AM05 gives tantalum niobium carbide (Ta₂NbC₃) (I4/mmm) (remark: doubtful: it includes the strain energy of another functional's geometry) a relative energy vs. Cmcm ordering of -1.383 meV atom⁻¹.
Measurements on IrI3 (C2/m) find a band gap of 1.49 eV (powder, 295 K, diffuse reflectance). r2SCAN+rVV10 predicts that iridium triiodide (IrI₃) (C2/m) has a calculated energy band gap of 1.42 eV.
DFT (PBEsol) gives beryllium mercury sulfide (BeHg₃S₄) (I4̄2m) a calculated minimum direct band gap of 0.433 eV.
SOGGA predicts that intermetallic W₂MnPtNi₂ (P4mm) has a density of states within about 0.4 eV of the Fermi energy of 0.909 states/eV per atom and a largest atomic spin magnetic moment of 2.672 μB.
MACE-MPA-0+D3(BJ) (machine-learned potential) predicts that Ca3Sc2O6 (I4/mmm) (remark: without LO-TO splitting) has a highest-frequency Γ mode without LO–TO splitting of 726 cm-1.
vdW-DF-cx gives C₁₂H₈Br₂AuN₄ (P1̄) (remark: doubtful: a missing or small moment may come from starting with too little spin, or none) a calculated energy band gap of 0.00 eV.
Experimentally, NpSn3 (Pm-3m) has a volume of 24.77 Å³/atom (diffraction). PET-OMat-S (machine-learned potential) gives intermetallic NpSn₃ (Pm3̄m) a volume per atom of 25.3 A^3/atom.
DFT (PBEsol) gives lanthanum aluminum silicide (La₂AlSi) (Amm2) an enthalpy of formation of -0.58 eV atom⁻¹.
PBEsol+DMFT gives B19 PtV a largest local d moment surviving at long times in the paramagnet of 0.488 μB, a largest instantaneous d-shell magnetic moment of 1.971 μB and a m*/m_band of 1.491.
SevenNet-0 (machine-learned potential) gives CaCu5-type Co₅Y (+2% axial strain in the [112̄0] direction) an E_strained − E_unstrained of 1.798 meV atom⁻¹ and a uniaxial stress (tension positive) of 2.042 GPa.
HSE06@PBE predicts that germanium carbide (GeC) (R3̄m) has a calculated energy band gap of 1.21 eV.
DFT (PBEsol) gives TaLaSbO₆ (P312) (constrained to the LaRuSbO₆ lattice) a density of states within about 0.2 eV of the Fermi energy of 0.460 states/eV per atom, a Voigt–Reuss–Hill shear modulus of 46.17 GPa, a VRH-averaged elastic modulus E of 126.5 GPa, a C11 of 274.7 GPa, a C12 of 187.4 GPa and a C13 of 118.1 GPa.
In experiments on Cu3Au (Pm-3m), the C11 is 190.7 GPa (single crystal), the C12 is 138.3 GPa (single crystal) and the C44 is 66.3 GPa (fcc, single crystal, ordered). In experiments on Cu3Au (fcc, Fm-3m), the Young's modulus is 114.74 GPa (polycrystal). DFT (r2SCAN) gives L12 Cu₃Au (Pm3̄m) a density of states within about 0.2 eV of the Fermi energy of 0.281 states/eV per atom, a Voigt–Reuss–Hill shear modulus of 51.34 GPa, a VRH-averaged elastic modulus E of 139.2 GPa, a C11 of 201.2 GPa, a C12 of 140.7 GPa and a C44 of 73.17 GPa.
BEEF-vdW predicts that Co2Rh2NiAg (Amm2) has a magnetic moment of 1.00 μ_B/atom.
mTASK predicts that GaBNAs (Cmm2) has a calculated energy band gap of 1.36 eV.
PET-OMat-S (machine-learned potential) gives indium gallium aluminum nitride (In₆GaAlN₈) (P3m1) ((0001) in-plane biaxial strain of +1.2%) a volume per atom of 15.0 A^3/atom.
SevenNet-0 (machine-learned potential) predicts that lithium titanium lead oxide (LiTiPb₂O₆) (I4/m) has a volume per atom of 12.1 A^3/atom.
DFT (PBEsol) gives intermetallic MnGaAl₂ (I4/mmm) a density of states within about 0.2 eV of the Fermi energy of 0.364 states/eV per atom, a ⟨v_F⟩ of 3.936 10⁵ m/s, a spin polarization around the Fermi energy of 34.39 %, a largest atomic spin magnetic moment of 1.915 μB, a magnetocrystalline anisotropy energy (MAE, easy axis positive) of 0.004 meV atom⁻¹ and an E_MCA/V (easy axis positive) of 0.042 MJ/m³.
DFT (r2SCAN) predicts that intermetallic PdCoPt₄ (Pmmm) has a density of states within about 0.2 eV of the Fermi energy of 1.080 states/eV per atom, a spin polarization around the Fermi energy of -27.17 % and a largest atomic spin magnetic moment of 2.189 μB.
DFT (r2SCAN) gives zirconium molybdenum tungsten oxide (Zr₂Mo₃WO₁₆) (P1) ((001) in-plane biaxial strain of -1%) a lattice parameter a of 6.921 Å, a cell length b of 6.927 Å, a lattice parameter c of 7.489 Å, a mass per unit volume of 5.325 g/cm^3, a mean nearest-neighbour distance of 1.832 Å and a min. W–1NN distance of 1.718 Å.
HSEsol gives an atomically thin sheet of indium(I) fluoride (InF) a calculated energy band gap of 2.36 eV.
DFT (PBEsol) gives MgHg₂SeTe₂ (P3m1) (constrained to the Hg₂CdSeTe₂ lattice) a B_0 of 38 GPa.
DFT (PBEsol) predicts that titanium platinum cobalt germanide (TiPt₂CoGe₂) (P6̄m2) has an enthalpy of formation of -0.28 eV atom⁻¹.
DFT (PBEsol) predicts that Cd₅Mg₂Se₂Te₅ (R3m) has an electron effective mass m* of 0.08 m_0.
PBEsol+D3(BJ) predicts that MgZnSe2 (P-6m2) has an enthalpy of formation of -0.77 eV atom⁻¹.
DFT-LDA gives HfFeBC (P4/nmm) (remark: not the ground state) a magnetic moment of 0.29 μ_B/atom.
PET-OMat-S (machine-learned potential) gives intermetallic LaPd₄Al₃ (C2/m) (+2% biaxial strain in (0001), no Poisson relaxation) an E_strained − E_unstrained of 11.02 meV atom⁻¹ and an average in-plane stress (tensile positive) of 4.686 GPa.
DFT-LDA predicts that gamma-metallic uranium has a density of states within about 0.2 eV of the Fermi energy of 3.572 states/eV per atom and a ⟨v_F⟩ of 3.234 10⁵ m/s.
DFT (PBEsol) gives Al₂Nb₅C₂N (R3̄m) an enthalpy of formation of -0.72 eV atom⁻¹.
DFT (r2SCAN) gives intermetallic Sr₂MgPb₃ (Cm) a ⟨d_NN⟩ (Pb site, 4-fold coordination) of 3.170 Å.
WC predicts that B₇N₅P₂ (R3m) has a density of states within about 0.4 eV of the Fermi energy of 0.054 states/eV per atom.
N12 predicts that YGeTaO₆ (P312) has a C33 of 202.1 GPa, a C44 of 80.52 GPa, a median energy of optical excitations of 8.703 eV, a ν_H of 0.298, a longitudinal wave speed c_L in a polycrystal of 6.352 km/s and a transverse acoustic velocity v_T in polycrystalline form of 3.408 km/s.